tetragonal Nb$_{4}$VCo$_{5}$ (P4/mmm, no. 123) by GAM => cell volume per atom 14 Å³ per atom
orthorhombic Nb$_{3}$SnC (Cmcm, no. 63), under biaxial strain of +2% in the (100) plane by DFT (r2SCAN) => cell volume per atom 17 Å³ per atom
monoclinic Ti$_{5}$Au (C2/m, no. 12) by PET-MAD-S 1.6 (machine-learned potential) (remark: doubtful: it relaxed to a cell whose proportions differ from the given one's by over 8%) => cell volume per atom 17 Å³ per atom
PtNi2Sn4 (R-3m) by SevenNet-l3i5 (machine-learned potential) => cell volume per atom 20 Å³ per atom
Cd5SSeTe3 (R3m), (0001) biaxial strain, ε = +3% by DFT (PBEsol) => cell volume per atom 32 Å³ per atom
tetragonal FePt$_{7}$Si$_{2}$ (I4/mmm, no. 139) by MACE-MPA-0 (machine-learned potential) => cell volume per atom 15 Å³ per atom
hexagonal Mn$_{3}$S$_{2}$Te (P6$_{3}$mc, no. 186) by DFT (r2SCAN) => cell volume per atom 25 Å³ per atom
hexagonal chromium titanium aluminum carbide (P6$_{3}$/mmc, no. 194), ε_[0001] = -1%, uniaxial by MACE-MPA-0 (machine-learned potential) => cell volume per atom 11 Å³ per atom
Y2CoNi4Si3 (P-4m2), at 2 GPa by DFT (PBEsol) => cell volume per atom 14 Å³ per atom
tetragonal Hf$_{4}$CO (I4$_{1}$md, no. 109) by DFT (r2SCAN) => cell volume per atom 16 Å³ per atom
hexagonal Ti$_{2}$Sn (P6$_{3}$/mmc, no. 194), ε_[11-20] = +1.5%, uniaxial by HISS => cell volume per atom 18 Å³ per atom; vs measured: unstrained Ti2Sn (P63/mmc): volume 17.81 Å³/atom (diffraction)
monoclinic Au$_{8}$InSn$_{2}$ (C2/m, no. 12), under biaxial strain of -1.5% in the (001) plane by DFT (PBEsol) => cell volume per atom 19 Å³ per atom
trigonal ScAl$_{6}$BN$_{8}$ (P3m1, no. 156) by DFT (PBEsol) => cell volume per atom 10 Å³ per atom
monoclinic VZrS$_{2}$Se$_{2}$ (C2/m, no. 12) by rev-vdW-DF2 => cell volume per atom 21 Å³ per atom
orthorhombic Hf$_{4}$Zr$_{2}$FeAs$_{2}$ (Amm2, no. 38), ε_[010] = -2%, uniaxial by DFT (PBEsol) => cell volume per atom 18 Å³ per atom
TiAuF6 (Fm-3m) by SOGGA => cell volume per atom 17 Å³ per atom
tetragonal Cs$_{2}$TlCl$_{5}$ (I4mm, no. 107), ε_[110] = +0.75%, uniaxial by DFT-LDA => cell volume per atom 32 Å³ per atom; vs measured: unstrained Cs2TlCl5 (Pnma): volume 32.49 Å³/atom (diffraction)
monoclinic Mg$_{2}$CrTaN$_{4}$ (P2/m, no. 10), ε_[100] = -0.75%, uniaxial by DFT (PBEsol) => cell volume per atom 10 Å³ per atom
monoclinic SnGe$_{5}$ (Cm, no. 8), P = 2 GPa by DFT (PBEsol) => cell volume per atom 24 Å³ per atom
orthorhombic PtCuAl (Imma, no. 74), P = 2.5 GPa by DFT (r2SCAN) => cell volume per atom 13 Å³ per atom
triclinic CsIBr$_{6}$ (P-1, no. 2), relaxed from P1 by SevenNet-0+D3(BJ) (machine-learned potential) => cell volume per atom 38 Å³ per atom
orthorhombic plutonium (Fddd, no. 70) by DFT (r2SCAN) => cell volume per atom 17 Å³ per atom; vs measured: Pu (P21/m): volume 20.03 Å³/atom (diffraction)
Ru6Pt6CuNi3 (Fmm2) by SevenNet-l3i5 (machine-learned potential) => cell volume per atom 14 Å³ per atom
In2Al6As7Sb (P3m1) by GFN1-xTB (tight binding) => cell volume per atom 23 Å³ per atom